DFT results

NbTi3N4 in Pm-3m was studied in r²SCAN, where its mean linear expansion coefficient α at 1000 K equals 9.8 ppm/°C and its mean linear expansion coefficient α at 1300 K equals 10.0 ppm/°C.
Within r²SCAN, CuAu-ordered GaAlN2 in P-4m2 is found to have a mean linear expansion coefficient α at 1300 K of 5.9 ppm/°C.
Ga8SbAs7 in F-43m was studied in r²SCAN, where its mean linear expansion coefficient α at 1000 K equals 7.4 ppm/°C and its mean linear expansion coefficient α at 1300 K equals 7.4 ppm/°C.
β-V2Cu2O7 in C2/c was studied in r²SCAN, where its mean linear expansion coefficient α at 200 K equals 1.7 ppm/°C, its mean linear expansion coefficient α at 300 K equals 2.5 ppm/°C, its mean linear expansion coefficient α at 400 K equals 3.0 ppm/°C, its mean linear expansion coefficient α at 500 K equals 3.3 ppm/°C, its mean linear expansion coefficient α at 700 K equals 3.6 ppm/°C and its mean linear expansion coefficient α at 1000 K equals 3.8 ppm/°C. Experiment gives it a linear thermal expansion coefficient of -3.7 10⁻⁶/K (295 to 723 K, high-temperature X-ray diffraction).
Within r²SCAN, Sn3PdSr in I4mm is found to have a mean linear expansion coefficient α at 1000 K of 15.3 ppm/°C.
Co2B in I4/mcm was studied in r²SCAN, where its mean linear expansion coefficient α at 100 K equals 4.1 ppm/°C, its mean linear expansion coefficient α at 200 K equals 7.9 ppm/°C, its mean linear expansion coefficient α at 300 K equals 9.5 ppm/°C, its mean linear expansion coefficient α at 400 K equals 10.2 ppm/°C, its mean linear expansion coefficient α at 500 K equals 10.6 ppm/°C and its mean linear expansion coefficient α at 700 K equals 10.9 ppm/°C.
Within r²SCAN, In3Rh in P4_2/mnm is found to have a mean linear expansion coefficient α at 100 K of 6.9 ppm/°C, a mean linear expansion coefficient α at 200 K of 9.1 ppm/°C, a mean linear expansion coefficient α at 300 K of 9.7 ppm/°C, a mean linear expansion coefficient α at 400 K of 9.9 ppm/°C, a mean linear expansion coefficient α at 500 K of 10.0 ppm/°C and a mean linear expansion coefficient α at 700 K of 10.2 ppm/°C.
Within r²SCAN, NbO in Pm-3m is found to have a mean linear expansion coefficient α at 100 K of 2.2 ppm/°C, a mean linear expansion coefficient α at 200 K of 4.3 ppm/°C, a mean linear expansion coefficient α at 300 K of 5.4 ppm/°C, a mean linear expansion coefficient α at 400 K of 6.1 ppm/°C, a mean linear expansion coefficient α at 500 K of 6.4 ppm/°C and a mean linear expansion coefficient α at 700 K of 6.8 ppm/°C. In experiments on it, the linear thermal expansion coefficient is 4.8 10⁻⁶/K (295 to 1123 K, quoted in a table).
Within r²SCAN, eta-Mn3N2 in I4/mmm is found to have a mean linear expansion coefficient α at 1000 K of 11.8 ppm/°C.
Within r²SCAN, MAB phase Mn2AlB2 in Cmmm is found to have a mean linear expansion coefficient α at 100 K of 4.7 ppm/°C, a mean linear expansion coefficient α at 200 K of 9.9 ppm/°C, a mean linear expansion coefficient α at 300 K of 12.2 ppm/°C, a mean linear expansion coefficient α at 400 K of 13.4 ppm/°C, a mean linear expansion coefficient α at 500 K of 14.0 ppm/°C and a mean linear expansion coefficient α at 700 K of 14.5 ppm/°C.
Within r²SCAN, MoN in P6_3/mmc is found to have a mean linear expansion coefficient α at 200 K of 5.9 ppm/°C, a mean linear expansion coefficient α at 300 K of 7.3 ppm/°C, a mean linear expansion coefficient α at 400 K of 8.0 ppm/°C, a mean linear expansion coefficient α at 500 K of 8.3 ppm/°C, a mean linear expansion coefficient α at 700 K of 8.7 ppm/°C and a mean linear expansion coefficient α at 1000 K of 9.0 ppm/°C.
D019 AlTi3 was studied in r²SCAN, where its mean linear expansion coefficient α at 1000 K equals 9.6 ppm/°C and its mean linear expansion coefficient α at 1300 K equals 9.8 ppm/°C.